DFT results

Task: estimate the r²SCAN result for K3LuBr6 [R3].
Answer: V/N 37.4 A^3/atom

Q: What does r²SCAN+D3(BJ)+SOC give for BiSeBr [P63mc]?
A: The V/N is 31.7 A^3/atom.

Q: What does PBEsol give for hafnium gold aluminum silicide (Hf₃AuAl₃Si₂) [P6̄2m, no. 189]?
A: The compression modulus is 142 GPa.

Task: estimate the MACE-MPA-0+D3(BJ) (machine-learned potential) result for NaCd₂AlSe₃S [Cm, no. 8].
Answer: softest optical mode frequency at q = 0 (negative if unstable) 44.64 cm-1

Q: What does SevenNet-l3i5 (machine-learned potential) give for CdZn₄Se₄Te [R3m, no. 160] (+0.8% biaxial strain in the (11-20) plane) (remark: without LO-TO splitting)?
A: The ω_max(Γ) is 206 cm-1.

Q: What does r²SCAN give for TaRhPt₂ intermetallic [P4/mmm, no. 123]?
A: The out-of-plane (c-axis) ρλ product is 30.75 10⁻¹⁶ Ω m².

Q: What does r²SCAN+rVV10 give for manganese beryllium zinc oxide (MnBeZn₂O₄) [I4̄2m, no. 121] (-0.8% uniaxial strain along [110])?
A: The max. atomic spin moment ms is 4.159 Bohr magnetons, the strain energy Es is 0.289 meV atom⁻¹ and the uniaxial stress σ (positive in tension) is -1.107 GPa.

When TaSi2 (P6422) at ambient pressure is measured, the volume is 14.47 Å³/atom (diffraction).
Task: estimate the PBEsol result for C40 tantalum disilicide (at 10 GPa).
Answer: V/N 13.7 A^3/atom

As measured, MnGa4 (Im-3m) at ambient pressure has a band gap of 0 eV (a metal, no gap).
Task: estimate the r²SCAN result for MnGa₄ intermetallic [Im3̄m, no. 229] (at 4 GPa).
Answer: calculated bandgap 0.00 eV

Experiment gives Mg3BN3 (P63/mmc) a volume of 12.46 Å³/atom (diffraction).
Task: estimate the r²SCAN result for Mg₃BN₃ (magnesium boronitride) [P4/mmm, no. 123].
Answer: V/N 10.6 A^3/atom

Task: estimate the r²SCAN result for potassium sodium chloride (K₃NaCl₄) [Cmmm, no. 65].
Answer: electron band mass 0.44 m0

Task: estimate the PET-OMAD-S (machine-learned potential) result for SrMgGa4 [P-6m2].
Answer: formation energy -0.35 eV per atom

Q: What does PBEsol+D3 give for sodium lithium silver carbide (Na₂LiAg₃C₆) [R32, no. 155] (+2.25% uniaxial strain along [11-20], other dimensions held)?
A: The strain energy Es is 0.881 meV atom⁻¹ and the uniaxial stress σ (positive in tension) is 0.654 GPa.

Q: What does PBEsol give for MgCd₂PbSSe₃ [Pm, no. 6] (remark: doubtful)?
A: The reciprocal of the direction-averaged inverse hole effective mass is 0.508 m0.

Task: estimate the PBEsol result for strontium titanium ruthenium oxide (Sr₂TiRuO₆) [I4/m, no. 87].
Answer: V/N 11.8 A^3/atom

Q: What does PBEsol give for BaIr2Cu [R3m] (-2.4% biaxial strain in the (0001) plane)?
A: The softest optical mode frequency at q = 0 (negative if unstable) is 56.04 cm-1.